DFT-PBE predicts that MnNiTi2O6 (space group R3) (+3.38% shear strain between [11-20] and [0001]) has a highest spin moment of any atom of 4.222 Bohr magnetons, a strain energy per atom of 2.230 meV/atom and a shearing stress of 2.025 GPa.
revPBE gives a 2D form of VCrCl₆ a highest spin moment of any atom of 2.728 Bohr magnetons.
DFT-r2SCAN predicts that Cd₄MnSe₅ (space group R3m) (at 2 GPa) has a highest spin moment of any atom of 4.406 Bohr magnetons.
r2SCANh predicts that CdCuV₂O₇ (space group C2) has a highest spin moment of any atom of 0.740 Bohr magnetons.
DFT (LDA) gives manganese monotelluride (MnTe) (space group P6₃/mmc) (+3.6% biaxial strain in the (0001) plane, other dimensions held) a highest spin moment of any atom of 4.348 Bohr magnetons, a strain energy per atom of 20.47 meV/atom and a mean in-plane stress (negative in compression) of 4.061 GPa. Experiment gives MnTe (P63/mmc) an ordered moment of 4.62 μB (for Mn, at 2 K, by neutron diffraction, on a single crystal).
DFT-PBEsol predicts that manganese(II) niobate (MnNb₂O₆) (space group P4₂/mnm) has a highest spin moment of any atom of 4.228 Bohr magnetons.
DFT-r2SCAN predicts that PbCaFeNbO₆ (space group F-43m) has a highest spin moment of any atom of 4.136 Bohr magnetons.
DFT-PBEsol gives CoBi₂SnO₆ (space group R3) a highest spin moment of any atom of 2.523 Bohr magnetons.
DFT-r2SCAN predicts that Ni5MoO8 (space group C2/m) has a highest spin moment of any atom of 1.610 Bohr magnetons.
DFT-PBEsol predicts that ilmenite-type manganese metagermanate (space group R-3) (-3.6% uniaxial strain along [0001], other dimensions held) (remark: doubtful: differences from other cells or methods may come from unequal k-meshes, smearings or other settings) has a highest spin moment of any atom of 3.915 Bohr magnetons. Experiment gives unstrained MnGeO3 (R-3) an ordered moment of 4.6 μB (for Mn, 4.2 K, time-of-flight neutron powder diffraction).
DFT-HSE06 predicts that o-lithium manganese dioxide (remark: doubtful: differences from other cells or methods may come from unequal k-meshes, smearings or other settings) has a highest spin moment of any atom of 3.243 Bohr magnetons. Experiment gives LiMnO2 (Pmmn) an ordered moment of 3.69 μB (for Mn, at 11 K, by neutron diffraction, on a powder).
DFT-HSE06 predicts that Ge2V2O5 (space group P-3m1) has a highest spin moment of any atom of 1.161 Bohr magnetons.
PBE+U gives BiMn₃F₁₂ (space group Im-3m) a highest spin moment of any atom of 3.940 Bohr magnetons.
DFT-PBEsol predicts that W₃MoCrN₅ (space group P3m1) (+1% uniaxial strain along [0001], other dimensions held) (remark: doubtful) has a highest spin moment of any atom of 0.565 Bohr magnetons.
PBE+U gives Mn₂Ir₂O₇ (space group Fd-3m) a highest spin moment of any atom of 4.540 Bohr magnetons.
vdW-DF2 predicts that a sheet of NiClI (-0.5% biaxial strain in its plane) has a highest spin moment of any atom of 1.383 Bohr magnetons, a strain energy per atom of 0.336 meV/atom and a mean in-plane 2D stress (positive = tensile) of -0.257 N/m.